DFT results

1. rhombohedral AcFe$_9$Si$_4$ (R$\bar{3}$m, no. 166): r²SCAN cell volume per atom 14 A^3/atom
2. triclinic In$_{32}$PbS$_{31}$Sn$_8$ (P1, no. 1): HSEsol cell volume per atom 26 A^3/atom
3. MnAlBO4 (Pnma): r2SCAN+U cell volume per atom 9 A^3/atom
4. Ba2HfS4 (I4/mmm): r2SCAN+rVV10 cell volume per atom 27 A^3/atom
5. θ-Al$_2$O$_3$ (C2/m, no. 12): r²SCAN cell volume per atom 9 A^3/atom; vs expt.: volume = 9.37 Å³/atom (diffraction)
6. rhombohedral Te (R$\bar{3}$m, no. 166): r2SCAN+rVV10 cell volume per atom 32 A^3/atom; vs expt.: Te (P3121): volume = 33.99 Å³/atom (diffraction)
7. orthorhombic AsNbO$_5$ (P2$_1$2$_1$2$_1$, no. 19): r²SCAN cell volume per atom 16 A^3/atom
8. ZrSn2O6 (Pnnm): HSE cell volume per atom 12 A^3/atom
9. hexagonal Ge$_2$V (P6$_2$22, no. 180): r2SCAN+rVV10 cell volume per atom 14 A^3/atom
10. tetragonal O$_{25}$Ta$_3$V$_7$ (P4/n, no. 85): r²SCAN cell volume per atom 13 A^3/atom
11. trigonal KN$_3$O$_2$Sc$_2$Ta$_3$ (P3m1, no. 156): r²SCAN cell volume per atom 12 A^3/atom
12. monoclinic Bi$_2$Ge$_2$O$_7$ (C2/m, no. 12): r²SCAN cell volume per atom 15 A^3/atom
13. trigonal Co$_3$GaSc$_2$ (P$\bar{3}$m1, no. 164): r²SCAN cell volume per atom 14 A^3/atom
14. cubic Laves phase Al$_2$La: r²SCAN cell volume per atom 22 A^3/atom
15. trigonal C$_3$Nb$_4$Sn$_2$ (P$\bar{3}$m1, no. 164): r²SCAN cell volume per atom 16 A^3/atom
16. Li3Ni2ZnAs3 (Amm2): r2SCAN+rVV10 cell volume per atom 14 A^3/atom
17. rhombohedral Br$_2$Sn$_2$Te (R$\bar{3}$m, no. 166): rev-vdW-DF2 cell volume per atom 33 A^3/atom
18. tetragonal Be$_4$HgS$_5$ (I$\bar{4}$, no. 82): r2SCAN+rVV10 cell volume per atom 16 A^3/atom
19. rhombohedral B$_2$BiO$_6$Sc (R$\bar{3}$, no. 148): r²SCAN cell volume per atom 11 A^3/atom
20. BiCe₁₅O₃₂ (Im3̄m): r²SCAN cell volume per atom 13 A^3/atom
21. tetragonal BaH$_2$ILaO (P4/nmm, no. 129): r2SCAN+rVV10 cell volume per atom 23 A^3/atom
22. FeCoP (P-62m): r²SCAN cell volume per atom 11 A^3/atom
23. Ra2MgWO6 (Fm-3m): r²SCAN cell volume per atom 14 A^3/atom
24. orthorhombic AgCsF$_4$ (Cmc2$_1$, no. 36): r²SCAN cell volume per atom 21 A^3/atom